Simulation summary

crystal & symmetry & case & functional & remark & result & experimental value \\
\hline
Mg3Zn2S3Se2 & No. 160 & - & LDA & - & conduction-band effective mass 0.16 m₀ & - \\
Pd5Al3 & No. 55 & - & LDA & - & calculated band-gap energy 0.00 eV & - \\
zinc-blende ZnTe & - & under biaxial strain of +1.6% in the (001) plane, other dimensions fixed & GGA-PBEsol & without LO-TO splitting & highest Γ-point phonon frequency 172 cm⁻¹ & unstrained ZnTe (zinc blende, F-43m): highest zone-centre phonon 177 cm⁻¹ (single crystal, 300 K, off-resonance Raman) \\
RuCoNi2Ge4 & No. 6 & - & GGA-PBEsol & - & length of lattice vector a 8.217 Å; b 3.175 Å; lattice parameter c 8.254 Å; mass per unit volume 8.803 g/cm³; average nearest-neighbour interatomic distance 2.353 Å; β angle of the conventional unit cell 95.76 deg & - \\
HfTaNb2N4 & P3m1 & P3m1 order with 20% unlike pairs & r²SCAN & - & atomic volume 10.9 A^3/atom & - \\
Na2YSe2F & No. 65 & - & GW (G₀W₀@PBE) & - & calculated band-gap energy 2.44 eV & - \\
CuPt7 & No. 225 & - & PET-OMAD-S (machine-learned potential) & - & atomic volume 14.6 A^3/atom & volume 14.77 Å³/atom (diffraction) \\
Ca2CuO2Br2 & - & free-standing 2D crystal, under an in-plane biaxial strain of +2.4% & r²SCAN & - & WF 5.70 eV & - \\
Sc5AlN6 & No. 123 & - & r²SCAN & - & lowest zone-center optical phonon frequency (negative if imaginary) -136.7 cm⁻¹ & - \\
akimotoite (magnesium metasilicate) & - & - & LDA & - & atomic volume 8.6 A^3/atom & volume 8.75 Å³/atom (diffraction) \\
HfSnGe2O8 & Cmm2 & - & GGA-PBEsol & - & atomic volume 10.8 A^3/atom & - \\
TiS2 & P-3m1 & - & rev-vdW-DF2 & - & atomic volume 18.8 A^3/atom & volume 19.14 Å³/atom (diffraction) \\
rhombohedral lanthanum aluminum oxide & No. 167 & (11-20) biaxial strain, ε = +2% & HSE06@PBE & - & calculated band-gap energy 5.18 eV & unstrained LaAlO3 (perovskite, R-3c): band gap 5.6 eV \\
InTe & P63/mmc & - & PET-OMat-S+D3(BJ) (machine-learned potential) & - & elastic stiffness c44 9.38 GPa; ν_VRH 0.279 & - \\
Li16Ta2N8O & No. 148 & (0001) biaxial strain, ε = -0.75% & GGA-PBE & - & perpendicular strain ε_⊥ along the (0001) normal 0.666 % & - \\
ScAsO4 & I-4 & - & GGA-PBEsol & doubtful & directionally averaged hole effective mass (harmonic mean) 3.419 m₀ & - \\